First-principles data

1. C7H13ClOPdS (space group P-1): r²SCAN+rVV10 field gradient Vzz (O) -16.8 ×10²¹ V/m², field gradient's asymmetry (O) 0.11, quadrupole coupling size (O) 10.4 MHz, highest NQR line (O) 3.12 MHz, field gradient Vzz (S) -17.4 ×10²¹ V/m², field gradient's asymmetry (S) 0.65
2. BaRh3B2 (space group P6/mmm): r2SCAN meta-GGA field gradient Vzz (Ba) 29.9 ×10²¹ V/m², field gradient's asymmetry (Ba) 0.00, quadrupole coupling size (Ba) 171 MHz, highest NQR line (Ba) 85.3 MHz, field gradient Vzz (Rh) -1.44 ×10²¹ V/m², field gradient's asymmetry (Rh) 0.83
3. SrMg2Pd2Sn2 (space group R-3m): r2SCAN meta-GGA field gradient Vzz (Sn) -4.87 ×10²¹ V/m², field gradient's asymmetry (Sn) 0.00
4. ErRh3B (space group Pm-3m): r2SCAN meta-GGA field gradient Vzz (Er) 0.00 ×10²¹ V/m², field gradient Vzz (Rh) -3.80 ×10²¹ V/m², field gradient's asymmetry (Rh) 0.00, field gradient Vzz (B) 0.00 ×10²¹ V/m²
5. HfTeSe (space group P21/m): r²SCAN+rVV10 field gradient Vzz (Se) 1.05 ×10²¹ V/m², field gradient's asymmetry (Se) 0.23
6. CaLa3Ir (space group C2): r2SCAN meta-GGA field gradient Vzz (Ca) -1.28 ×10²¹ V/m², field gradient's asymmetry (Ca) 0.23, quadrupole coupling size (Ca) 1.26 MHz, highest NQR line (Ca) 0.269 MHz
7. hcp Re (space group P63/mmc): r2SCAN meta-GGA field gradient Vzz (Re) -6.33 ×10²¹ V/m², field gradient's asymmetry (Re) 0.00, quadrupole coupling size (Re) 297 MHz, highest NQR line (Re) 89.1 MHz; vs experimental value: quadrupole coupling = 255.48 MHz (for Re, for ¹⁸⁷Re, at 4.2 K, by nuclear acoustic resonance)
8. Ca5V3O12(O2) (space group P63/m): r2SCAN meta-GGA field gradient Vzz (V) -2.48 ×10²¹ V/m², field gradient's asymmetry (V) 0.59, quadrupole coupling size (V) 3.12 MHz, highest NQR line (V) 0.645 MHz